Q: What does band alignment in G0W0 (on r2SCAN's bands) give for a LuSbO<sub>4</sub>(010) slab (Cmmm)?
A: The ionization energy (G0W0) is 9.03 eV and the E<sub>vac</sub> − E<sub>CBM</sub> (G0W0, most stable face) is 5.21 eV.

Q: What does r2SCAN give for Ca<sub>2</sub>NH (Fd-3m)?
A: The volume per atom is 16 A^3/atom.
When Ca2NH (Fd-3m) is measured, the volume is 16.28 Å³/atom (293 K, diffraction).

Task: estimate the r2SCAN result for Pr<sub>2</sub>YPt<sub>2</sub> (R-3).
Answer: volume per atom 26 A^3/atom

Q: What does PBE give for LiPtGa<sub>2</sub> (Fm-3m)?
A: The net magnetic moment μ is 0.0 μB per atom.

Task: estimate the PBE result for +2% strained Os(0001) at 1000 Pa and 25 °C (remark: counted from water less hydrogen).
Answer: energy of O* -0.21 eV

Task: estimate the r2SCAN+rVV10 result for a Zr<sub>12</sub>P<sub>13</sub>Se<sub>11</sub>(010) slab (Pmm2).
Answer: specific surface energy 1.1 J/m^2

Task: estimate the PBE result for the (100) surface of ZrCu2Cd (Fm-3m).
Answer: specific surface energy 1.7 J/m^2

Q: What does the study of a defect (r2SCAN+rVV10, against HSE06's band edges) give for an interstitial H atom (H<sub>i</sub>) in NaCaSb (F-43m)?
A: The defect formation enthalpy at mid-gap E<sub>F</sub> under the growth conditions most favourable to the defect is 1.58 eV.

Q: What does r2SCAN+rVV10 give for Na3TaBr2F6 (P-1)?
A: The volume per atom is 20 A^3/atom.

Q: What does r2SCAN+rVV10 give for PbTh<sub>3</sub>Si<sub>4</sub>O<sub>16</sub> (P1)?
A: The enthalpy of formation is -3.2 eV per atom.

Task: estimate the HSE06 result for Cd<sub>2</sub>PI (I-42d).
Answer: computed E<sub>gap</sub> 2.0 eV

Task: estimate the r2SCAN result for K<sub>2</sub>LiYF<sub>6</sub> (Fm-3m).
Answer: ρ 3.25 g/cm^3, energy relative to competing phases 56 meV/atom and E<sub>coh</sub> per atom 4.86 eV per atom

Task: estimate the r2SCAN result for Pt2SnSb (Pmma).
Answer: volume per atom 21 A^3/atom

Task: estimate the vdW-DF-cx result for Hf2Br6Cl (P-1).
Answer: ρ 5.30 g/cm^3

Q: What does r2SCAN+rVV10 give for CdIBr (P-3m1)?
A: The net magnetic moment μ is 0.0 μB per atom.

Q: What does HSE (33% exact exchange) defect energies in mass action give for GaAs containing 10^18.2 Be atoms/cm³, grown at 600 °C and anion richness 0.35 (0 = anion-poor, 1 = anion-rich)?
A: The log10 of the free hole concentration p in cm⁻³ is 18.20 and the dopant chemical potential relative to saturation is -0.315 eV.

Q: What does r2SCAN give for a ZrBe<sub>2</sub>(10-11) slab (P6/mmm)?
A: The work function Φ is 3.7 eV.

Q: What does HSE06 give for CdBeTe2 (I-42d)?
A: The computed direct gap E<sub>g</sub>^dir is 2.67 eV.

Q: What does PBE give for the (221) surface of YPb3 (Pm-3m)?
A: The work function Φ is 3.6 eV.

Q: What does r2SCAN give for LuYO<sub>2</sub>Cl<sub>2</sub> (P4mm)?
A: The net magnetic moment μ is 0.0 μB per atom.

Q: What does r2SCAN+rVV10 give for HfSeS (P21/m)?
A: The computed E<sub>gap</sub> is 1.0 eV.

Q: What does r2SCAN+rVV10 give for a CdZnSeS(01-18) slab (R3m)?
A: The specific surface energy is 0.6 J/m^2.

Task: estimate the LDA result for Li<sub>4</sub>(SO<sub>4</sub>)S (P-42m).
Answer: computed direct gap E<sub>g</sub>^dir 3.95 eV

Q: What does r2SCAN+U give for KVTeO<sub>6</sub> (P3)?
A: The ρ is 3.88 g/cm^3 and the energy relative to competing phases is 33 meV/atom.